Simulation summary

Within MACE-MPA-0+D3(BJ) (machine-learned potential), hydrogen bromide phase III (+1.2% isotropic strain within the (001) plane) (remark: doubtful: it relaxed to a cell whose proportions differ from the given one's by over 8%) is found to have a volume of 24.0 Å³/atom. In experiments on unstrained HBr (Cmc21), the volume is 23.36 Å³/atom (diffraction).

Within MACE-MPA-0 (machine-learned potential), SrCdO₂ (P4/mmm) is found to have a volume of 15.6 Å³/atom.

Within SevenNet-l3i5 (machine-learned potential), wurtz-stannite CdCu$_{2}$SiS$_{4}$ is found to have a volume of 19.5 Å³/atom. As measured, it has a volume of 19.24 Å³/atom (diffraction).

rhombohedral HoNaS$_{2}$ (#166) was studied in PET-OMat-S (machine-learned potential) (remark: not the ground state), where its volume equals 22.7 Å³/atom. Measurements on it find a volume of 22.39 Å³/atom (293 K, diffraction).